Calculations on the neutral point defect Cuᵢ in orthorhombic lithium borohydride in Ama2 (48-atom supercell) with HSE06 yield a theoretical highest occupied to lowest unoccupied eigenvalue gap of 0.899 eV and a maximum site-projected spin moment of 0.154 μ_B.
Measurements on undoped BaMoO4 (I41/a) find a band gap of 4.43 eV (Urbach fit of absorption edge). Calculations on the point defect Cd_Mo in tetragonal barium molybdate (1 of 4 replaced) with B3LYP yield a theoretical largest gap near EF of 2.978 eV, a theoretical highest occupied to lowest unoccupied eigenvalue gap of 2.978 eV, a total spin moment per cell of 4 μ_B and a maximum site-projected spin moment of 0.878 μ_B.
With r²SCAN, we obtain for monoclinic GaIn₇As₇Sb in Cm an a of 12.19 Å, a b-axis lattice constant of 8.645 Å and a lattice parameter c of 8.649 Å.
Calculations on a neutral Pb-on-Ge antisite in a sheet of PbGe2Br6 (27-atom cell) with LDA yield a CBM depth below vacuum of 4.6 eV.
With PBEsol, we obtain for the neutral point defect Yᵢ in tetragonal YLa₆S₈ in I4/mmm (30 atoms per supercell, pure elements as reference) an energy of formation of -1.7 eV.
With rev-vdW-DF2, we obtain for monoclinic W₃Se₅S in Cm a compression modulus of 51 GPa.
With r²SCAN, we obtain for the point defect S_Br (5-fold site) in tetragonal HfRb₂ClBr₅ in I4mm (1 of 20 replaced) a total spin moment per cell of 1 μ_B and a maximum site-projected spin moment of 0.585 μ_B.
Calculations on rhombohedral Zn₃Ca₂Sr₂ in R3̄m with PET-OMat-S (machine-learned potential) yield a compression modulus of 20 GPa.
With SOGGA11, we obtain for the neutral point defect V_Y in rhombohedral CuY₂Mg₃ in R3̄m (24 atoms per supercell, pure elements as reference) an energy of formation of 1.2 eV.
With SevenNet-0 (machine-learned potential), we obtain for orthorhombic Al₆RhIr₅ in Cmmm a formation energy of -1.0 eV per atom.
Calculations on Ni2AuCuSn4 in P-3m1 with PBEsol yield a density of states within about 0.4 eV of the Fermi energy of 0.442 states/eV per atom.
With HLE17, we obtain for a freestanding sheet of monoclinic Pt₂ZrSe₄Te₂ in Cm (layer count 1) (remark: doubtful) a CBM depth below vacuum of 6.1 eV.
With SevenNet-0 (machine-learned potential), we obtain for Zn substituting for Ge in W3Mo2Ge2Si8 in C2/m (1 in 6) a substitutional energy of 0.3 eV.
With r²SCAN, we obtain for monoclinic CdI₃ in C2 a theoretical largest gap near EF of 2.170 eV and a theoretical highest occupied to lowest unoccupied eigenvalue gap of 2.170 eV.
Calculations on a neutral H interstitial in V2ReMoS8 in Pmm2 (24-atom cell) with r²SCAN yield a density of states within about 0.4 eV of the Fermi energy of 0.166 states/eV per atom.
With rev-vdW-DF2, we obtain for rhombohedral Ir₃Sc₄(0001) in R3̄m (thickness t = 21.9 Å) (remark: doubtful: it includes the strain energy of another functional's geometry) an E_surf of 1.2 J/m^2.